Simulation summary

With r2SCAN+rVV10, we obtain for the (011) surface of Ba2SiS3F2 in Pnma an E_surf of 0.5 J/m2.
With r2SCAN, we obtain for TiTaNbMo2Tc2 in Cmmm a calculated density of 10.64 g/cc, a signed distance to the hull of all other phases (positive above) of -10 meV/atom, an atomisation energy per atom of 6.52 eV/atom and a density of states at the Fermi level of 0.35 per eV per atom.
With r2SCAN, we obtain for Ca16SmCu31O64 in P-1 (remark: 4f moments left out) a net magnetization of 0.0 μ_B/atom.
Calculations on La3Mg3Ni2Rh in P-62m with r2SCAN yield a formation energy per atom of -0.3 eV/atom.
In the lab, AlF3 (Cmcm) shows a volume of 12.36 Å³/atom (diffraction). With r2SCAN, we obtain for AlF3 in Cmcm an average volume per atom of 12 Å³/atom.
Calculations on Ti6Re2Os3Hg5 in P4/mmm with r2SCAN+rVV10 yield a mean surface energy of the equilibrium morphology of 1.09 J/m2, a proportion of the equilibrium particle surface occupied by the dominant facet type of 66 %, an equilibrium morphology flatness of 3.78, a crystal elongation from the Wulff construction of 1, a particle sphericity from the Wulff construction of 0.69 and a formation energy of a 5 nm nanoparticle of -0.204 eV/atom.
Calculations on Pr4Th6H6Se15 in P-6 with r2SCAN yield a crystal elongation from the Wulff construction of 2.61, an equilibrium morphology flatness of 1, a proportion of the equilibrium particle surface occupied by the dominant facet type of 78 %, a mean surface energy of the equilibrium morphology of 0.47 J/m2, a formation energy of a 5 nm nanoparticle of -1.713 eV/atom and a particle sphericity from the Wulff construction of 0.82.
With r2SCAN, we obtain for Ca6Y4CoNi15GaSi3 in P-1 a bulk elastic modulus of 103 GPa.
Calculations on Sn2As in R-3m with a learned potential, on slabs that it relaxed and DFT didn't yield a weighted surface energy ⟨γ⟩ from the Wulff construction (slabs optimised with an ML potential, not with DFT) of 0.56 J/m2, a surface area share of the dominant form in the equilibrium morphology (slabs relaxed by ML potential, not DFT) of 28 %, a flatness of the equilibrium crystal shape from slabs relaxed with a machine-learning potential rather than DFT of 1.02, a Wulff shape elongation (MLIP-relaxed slabs, no DFT relaxation) of 1 and a Wulff shape sphericity (MLIP-relaxed slabs, no DFT relaxation) of 0.96.
With r2SCAN+rVV10, we obtain for 1T-CrTe2 in P-3m1 a layer exfoliation energy of 27.5 meV/Å².
Calculations on ZrIr(131) surface in Cmcm with r2SCAN yield an E_surf of 1.8 J/m2.
With r2SCAN, we obtain for Ti2CuHg in P4mm (remark: with spin-orbit coupling) a signed distance to the hull of all other phases (positive above) of 34 meV/atom.
Calculations on double perovskite La2MgPtO6 with r2SCAN yield a net magnetization of 0.0 μ_B/atom.
With r2SCAN+rVV10, we obtain for BaAg2SiTe4 in I-42m (face: (0 0 1)) a {001} Wulff area fraction of 24 %.
With r2SCAN+rVV10, we obtain for Ag16Cd7RuSi8Te8Se24 in Cm an average volume per atom of 26 Å³/atom.
Calculations on NaRuO3 in P-31c with r2SCAN yield a formation energy per atom of -1.4 eV/atom.
Calculations on MoNiP in P-62m with r2SCAN yield a shear modulus G of 101 GPa and a Young's modulus (Y) of 267 GPa.
With HSE06, we obtain for Na6AlB26N26H6(BH4)3 in P3 a computed minimum vertical gap between the valence and conduction bands of 3.81 eV.
Calculations on K2Pd5AlAs2 in I4/mmm with r2SCAN yield a bulk elastic modulus of 32 GPa.
With HSE06, we obtain for Ba2AlPaO6 in Fm-3m a computed bandgap of 5.1 eV.
With r2SCAN, we obtain for Mg2AlO2(BO3) in Pbam a bulk elastic modulus of 182 GPa.
Calculations on Zr18SnAs9Te17 in P3m1 with r2SCAN (remark: the magnetic order is undecided) yield a largest atom-resolved magnetic moment of 0.24 μ_B, a volume magnetization μ0M of 0.01 T and a Fermi-level spin polarization magnitude of 5 %.
With r2SCAN, we obtain for Cs2La3Y3Ge5Se7 in P1 a net magnetization of 0.0 μ_B/atom.
Calculations on ScZr3N5(31-2) surface in Cm with r2SCAN yield an E_surf of 1.3 J/m2.